DFT results

Ag1 Au2 Bi2 K3 (C2/m, No. 12) was studied in HSE06 hybrid DFT, where its calculated VBM–CBM gap equals 1.6 eV. Within r2SCAN meta-GGA, Mn3Au11 (C2/m) is found to have a calculated VBM–CBM gap of 0.0 eV. Within r²SCAN+U, orthorhombic LiVO(PO$_{4}$) is found to have a calculated VBM–CBM gap of 1.8 eV. Within r2SCAN meta-GGA, Ba1 Ga1 Ge5 (Cm, No. 8) is found to have a calculated VBM–CBM gap of 0.0 eV. Within HSE06 hybrid DFT, P6 S1 Sn1 (Cm, No. 8) is found to have a calculated VBM–CBM gap of 0.0 eV. Bi1 K1 Pb1 (P6$_{3}$mc, No. 186) was studied in HSE06 hybrid DFT, where its calculated VBM–CBM gap equals 0.4 eV. Within r2SCAN meta-GGA, Cu1 Fe1 S4 (P2$_{1}$/c, No. 14) is found to have a calculated VBM–CBM gap of 0.0 eV. Within HSE06 hybrid DFT, Ag1 F6 Ga1 Tl2 (C2/m, No. 12) is found to have a calculated VBM–CBM gap of 4.7 eV. Within revPBE+D3, C5H4OS2 (P21) is found to have a calculated VBM–CBM gap of 2.2 eV. B2 La1 O6 Sc1 (C2, No. 5) was studied in HSE06 hybrid DFT, where its calculated VBM–CBM gap equals 6.3 eV. Within r2SCAN meta-GGA, Ni3 S2 Sn2 (I2$_{1}$3, No. 199) is found to have a calculated VBM–CBM gap of 0.0 eV. Experiment gives Ni3 S2 Sn2 (R-3m) a band gap of 0 eV (metallic, no gap). Na2HfS3 (C2/m) was studied in evGW0, where its calculated VBM–CBM gap equals 3.8 eV. As2 Zn3 (Pn$\bar{3}$m, No. 224) was studied in HSE06 with spin-orbit coupling, where its calculated VBM–CBM gap equals 0.0 eV. In the lab, As2 Zn3 (I41/acd) shows a band gap of 1.0 eV. B3 Si1 (P2/m, No. 10) was studied in HSE06 hybrid DFT, where its calculated VBM–CBM gap equals 2.2 eV. When B3 Si1 (Imma) is measured, the band gap is 2.0 eV (diffuse reflectance). Within HSE06 hybrid DFT, As2 Cs2 Ni1 (P4/mmm, No. 123) is found to have a calculated VBM–CBM gap of 0.0 eV. Ca1 F3 Li1 (Cmcm, No. 63) was studied in HSE06 hybrid DFT, where its calculated VBM–CBM gap equals 9.7 eV. CuCoO3 (R-3) was studied in r2SCAN meta-GGA, where its calculated VBM–CBM gap equals 0.6 eV. Within r²SCAN+rVV10, Al3 F12 H6 Na1 O2 (Pmna, No. 53) is found to have a calculated VBM–CBM gap of 7.8 eV. Within HSE06 hybrid DFT, RbMgF3 (P63/mmc) is found to have a calculated VBM–CBM gap of 9.1 eV. KH2AsO4 (I-42d) was studied in an optimally tuned hybrid with spin-orbit coupling, where its calculated VBM–CBM gap equals 8.3 eV. Within HSE06 hybrid DFT, F4 La2 Se1 (R$\bar{3}$m, No. 166) is found to have a calculated VBM–CBM gap of 4.3 eV. Br3 Li4 S2 Sb1 (P2$_{1}$/m, No. 11) was studied in DD-r²SCANH with spin-orbit coupling, where its calculated VBM–CBM gap equals 3.0 eV. At4 In1 K1 (I$\bar{4}$2m, No. 121) was studied in DD-r²SCANH with spin-orbit coupling, where its calculated VBM–CBM gap equals 2.9 eV. Ca1 Cd1 Cs2 H6 (Fm$\bar{3}$m, No. 225) was studied in PBE0, where its calculated VBM–CBM gap equals 3.9 eV.